crystal; symmetry; case; theory; remark; calculated energy band gap [eV]; measured
GeSi6C3; R3m; -; GFN1-xTB (tight binding); -; 0.00; -
trigonal PdTe2; P-3m1; -; MGGAC; -; 0.00; band gap 0 eV (C6, a metal, no gap)
tetragonal W3Pd2; I4/mmm; -; PBEsol+SOC; -; 0.00; -
trigonal Zn3Hg5Se4Te4; P3m1; ordering with Cm symmetry, 50% of pairs unlike; HSE06; -; 0.34; -
LuTiTaO6; P-31c; on the lattice of LaTiTaO6; PBEsol; -; 3.11; -
hexagonal Mn5Si3; P6_3/mcm; under biaxial strain of +0.5% in the (0001) plane; PBEsol; -; 0.00; unstrained Mn5Si3 (P63/mcm): band gap 0 eV (metallic, no gap)
Co5Cu2Al7; Cmmm; -; BEEF-vdW; -; 0.00; -
monoclinic TaW2S6; Cm; under uniaxial strain of -1.6% in the [010] direction; LDA; -; 0.00; -
monoclinic Eu3Sn2Se2Te3; C2/m; -; r2SCAN; -; 0.00; -
hexagonal TiTe2; P6_3mc; -; HSE06; -; 0.00; TiTe2 (P-3m1): band gap 0 eV (metallic, no gap)
rhombohedral Zr5Al2C2N; R-3m; -; r2SCAN; -; 0.00; -
monoclinic Sr2V3O8; C2/m; -; HSE06; -; 2.64; -
orthorhombic YMnFeSi2; F222; ordered F222 structure; PBEsol; -; 0.00; -
rhombohedral Tl4MnSnF12; R-3m; under biaxial strain of -0.5% in the (0001) plane; PBEsol; -; 2.10; -
Ti5Cr3C2N2; C2; on the lattice of Ti5Mo3C2N2; HSE06; doubtful; 0.00; -
LaRu2GeSi; I4mm; +1.5% biaxial strain in the (001) plane; PBEsol; -; 0.00; -